First-principles data

optB86b-vdW run on LaYCo2 intermetallic [Amm2] finished: average DOS within approximately ±0.4 eV of the Fermi level = 0.788 states/eV per atom, electron spin polarization in an energy window around EF = -1.40 %, maximum local spin moment = 0.769 μB
r²SCAN run on CaMgSc4In6 intermetallic [C2/m] finished: average DOS within approximately ±0.4 eV of the Fermi level = 0.644 states/eV per atom, max. Γ phonon freq. (computed cell) = 243.6 cm⁻¹, ΔH_mix relative to MgSc2In3 (Cmmm) and CaSc2In3 (Cmmm) = 15.74 meV per atom
PBEsol run on Ta7NbPt2 intermetallic [Amm2] finished: average DOS within approximately ±0.4 eV of the Fermi level = 1.000 states/eV per atom, Hill shear modulus = 55.99 GPa, Young's modulus (Voigt–Reuss–Hill average) = 154.9 GPa, max. Γ phonon freq. (computed cell) = 203.5 cm⁻¹, ΔH_mix relative to Nb4Pt (Fmmm) and Ta4Pt (Fmmm) = 0.897 meV per atom, Poisson's ratio νH in the Hill approximation = 0.383
HSE06 run on Zr2Si2TeSe [P4mm] finished: average DOS within approximately ±0.4 eV of the Fermi level = 0.134 states/eV per atom
PBEsol run on TiNb2Al9 intermetallic [Fmmm] finished: average DOS within approximately ±0.4 eV of the Fermi level = 0.284 states/eV per atom
r²SCAN+rVV10+SOC run on TaRh2Al3 intermetallic [P4/mmm] finished: average DOS within approximately ±0.4 eV of the Fermi level = 0.327 states/eV per atom
r²SCAN run on Pt2TeSSe2 [C2/m] finished: average DOS within approximately ±0.4 eV of the Fermi level = 0.236 states/eV per atom
MN15-L run on CdPbGeO4 [Pmc21], -0.8% isotropic strain within the (100) plane finished: average DOS within approximately ±0.4 eV of the Fermi level = 0.095 states/eV per atom
PBEsol run on WIn2PO8 [Cmmm] finished: average DOS within approximately ±0.4 eV of the Fermi level = 0.200 states/eV per atom, Hill shear modulus = 89.56 GPa, Young's modulus (Voigt–Reuss–Hill average) = 233.8 GPa, Poisson's ratio νH in the Hill approximation = 0.306, longitudinal acoustic velocity (polycrystalline average) = 6.662 km s⁻¹, vt (polycrystal) = 3.525 km s⁻¹
rMS-RPBEl run on Co2ZnSi (cobalt zinc silicide) [Cmmm] finished: average DOS within approximately ±0.4 eV of the Fermi level = 0.487 states/eV per atom
rev-vdW-DF2 run on HfNbSn2S4Se4 [P-1] finished: average DOS within approximately ±0.4 eV of the Fermi level = 0.280 states/eV per atom
PBEsol run on In2Al4N5As [Cm] finished: average DOS within approximately ±0.4 eV of the Fermi level = 0.050 states/eV per atom, Hill shear modulus = 61.03 GPa, Young's modulus (Voigt–Reuss–Hill average) = 160.2 GPa, max. Γ phonon freq. (computed cell) = 725.1 cm⁻¹, Poisson's ratio νH in the Hill approximation = 0.313, theoretical Vickers hardness (Hv, empirical model) = 9.215 GPa
revTPSS run on pyrochlore Lu2V2O7 finished: average DOS within approximately ±0.4 eV of the Fermi level = 0.302 states/eV per atom, electron spin polarization in an energy window around EF = 99.31 %, maximum local spin moment = 0.982 μB; vs observed: ordered moment 0.97 μB (powder, for V, 5 K, SQUID saturation moment per V)
rev-vdW-DF2 run on Ca4PdPtAu2P4 [Imm2] (remark: doubtful) finished: average DOS within approximately ±0.4 eV of the Fermi level = 0.288 states/eV per atom
r²SCAN+rVV10 run on Ta5VC6 (tantalum vanadium carbide) [P-3m1] finished: average DOS within approximately ±0.4 eV of the Fermi level = 0.340 states/eV per atom
r²SCAN+rVV10 run on B2 nickel monoaluminide finished: average DOS within approximately ±0.4 eV of the Fermi level = 0.427 states/eV per atom